At the DFT-r2SCAN level, As1 O8 P1 Pb3 (R3m) (P = 2 GPa) (remark: doubtful) shows a hole effective mass (harmonic mean over directions) of 1.546 m_0.

At the rev-vdW-DF2 level, Re1 S3 Ta1 Te1 (P3m1) shows an average DOS within approximately ±0.2 eV of the Fermi level of 0.704 states/eV per atom.

At the DFT-PBEsol level, Ni1 Si1 W1 (Amm2) (P = 12 GPa) shows a longest Ni–X distance (X = first-shell neighbor) of 2.724 Å and a volume change of -3.963 %.

At the PET-OMat-S (machine-learned potential) level, Ti2Ta2Co5Ni (P4mm) shows a single-crystal elastic constant C44 of 76.28 GPa, a Hill-averaged Poisson ratio of 0.339, a polycrystalline P-wave velocity of 5.108 km s⁻¹, a transverse acoustic velocity vT in polycrystalline form of 2.523 km s⁻¹ and a θD^el of 356.3 K.

According to PET-OMat-S (machine-learned potential), Ru4Co (P-3m1) has a volume of 13.3 Å³/atom.

According to PW91, Al1 B1 Ga1 P3 (C2221) has a hole effective mass (harmonic mean over directions) of 0.316 m_0.

According to GLLB-SC, In2AlGaO6 (R-3) (at 15 GPa) has an electron effective mass of 0.31 m_0.

At the DFT-r2SCAN level, Ge6 Ti9 Zr1 (Amm2) (P = 3 GPa) shows a longest Ge–X distance (X = first-shell neighbor) of 3.075 Å and a volume change of -2.043 %.

At the DFT-PBEsol level, a 2D form of In1 Nb2 S4 Sc1 Se4 (both in-plane lattice constants changed by +2%) (remark: doubtful) shows an average DOS within approximately ±0.2 eV of the Fermi level of 0.146 states/eV per atom.

According to AM05, Ge1 O8 Si2 Sn1 (Cmm2) has a hole effective mass (harmonic mean over directions) of 1.417 m_0.

According to DFT-r2SCAN, a 2D form of Al1 B1 C1 O1 (remark: doubtful) has a conduction band minimum below the vacuum level of 2.56 eV.

According to DFT-r2SCAN, Cs1 Li1 O6 Ta2 (R3m) (remark: doubtful: it includes the strain energy of another functional's geometry) has a formation enthalpy of -2.69 eV per atom.

At the DFT-PBEsol level, Ge1 O8 Si3 (P3) (-1.5% uniaxial deformation along [1-100]) shows a calculated band gap Eg of 4.71 eV.

According to PBE+D3(BJ), S8 V1 W3 (Imm2) (under uniaxial strain of +1% in the [100] direction, other dimensions fixed) has an average DOS within approximately ±0.4 eV of the Fermi level of 0.237 states/eV per atom, an E_strain of 1.162 meV per atom and a σ (uniaxial, tension positive) of 2.300 GPa.

At the MACE-MPA-0 (machine-learned potential) level, As2 B3 Ga2 N3 (Cm) (P = 2 GPa) shows a volume of 11.1 Å³/atom.

According to MACE-MPA-0 (machine-learned potential), O9 Sn1 Sr3 Ti2 (Cmmm) (remark: without LO-TO splitting) has a highest phonon wavenumber at q = 0 (without LO–TO splitting) of 774 cm⁻¹.

At the DFT-PBEsol level, a 2D form of Cd1 H2 O2 (remark: doubtful) shows a hole effective mass (harmonic mean over directions) of 1.193 m_0.

According to PBE+U, Li2GdCu9 (P4/mbm) has a net spin moment of 0.00 Bohr magnetons per atom.

At the DFT-PBE level, Cu1 Pd1 Sn8 (C222) (-1.2% uniaxial deformation along [100]) (remark: doubtful) shows an E_strain of 0.499 meV per atom.

At the DFT-PBEsol level, MnPb (P213) shows a formation enthalpy of 0.53 eV per atom.

At the r2SCAN+D4 level, wurtzite CdS shows a volume of 25.1 Å³/atom. As measured, it has a volume of 25.12 Å³/atom (diffraction).

According to B3LYP, Ge1 O4 Ti1 (F-43m) has a calculated band gap Eg of 6.24 eV.

At the PBE+D3(BJ) level, B1 Ga1 N1 P1 (P-6m2) (ε_biax = +1% in the (0001) plane, all other strains zero) (remark: without LO-TO splitting) shows a highest phonon wavenumber at q = 0 (without LO–TO splitting) of 929 cm⁻¹.

According to DFT-PBEsol, Ag2 La1 (P6/mmm) has a volume of 23.3 Å³/atom.

At the HSE06@PBE level, BeCl2 (Fm-3m) shows a calculated band gap Eg of 3.16 eV.

At the DFT-PBE level, Ga1 In3 P4 (Amm2) (remark: without LO-TO splitting) shows a highest phonon wavenumber at q = 0 (without LO–TO splitting) of 328 cm⁻¹.

According to DFT-PBEsol, Cs2 Hg1 S2 (Pbam) (biaxial ε∥ = +1.2%, (010) plane) has a volume of 36.6 Å³/atom.

According to DFT-PBEsol, Ag1 Al1 Na4 Sn2 (C2/m) (under uniaxial strain of +2% in the [001] direction, other dimensions fixed) has an E_strain of 1.209 meV per atom and a σ (uniaxial, tension positive) of 0.925 GPa.

At the DFT-PBEsol level, EuGeN2 (P3m1) (+2.4% uniaxial strain along [1-100], other dimensions held) (remark: doubtful) shows an average DOS within approximately ±0.2 eV of the Fermi level of 0.892 states/eV per atom and a spin polarization near the Fermi level of 87.68 %.

According to DFT-PBE, Li2 Nb2 O7 Sr1 (I4/mmm) (under uniaxial strain of +1.5% in the [001] direction, other dimensions fixed) has a hole effective mass (harmonic mean over directions) of 1.775 m_0, an E_strain of 0.569 meV per atom and a σ (uniaxial, tension positive) of 1.443 GPa.

According to PBE+D3(BJ), WReS2Se2 (P-6m2) has a formation enthalpy of -0.46 eV per atom.

At the DFT (LDA) level, spinel Y2CdS4 (Fd-3m) (biaxial ε∥ = +3%, (001) plane) shows a hole effective mass (harmonic mean over directions) of 0.499 m_0, an E_strain of 9.770 meV per atom and a mean in-plane stress (negative in compression) of 2.185 GPa.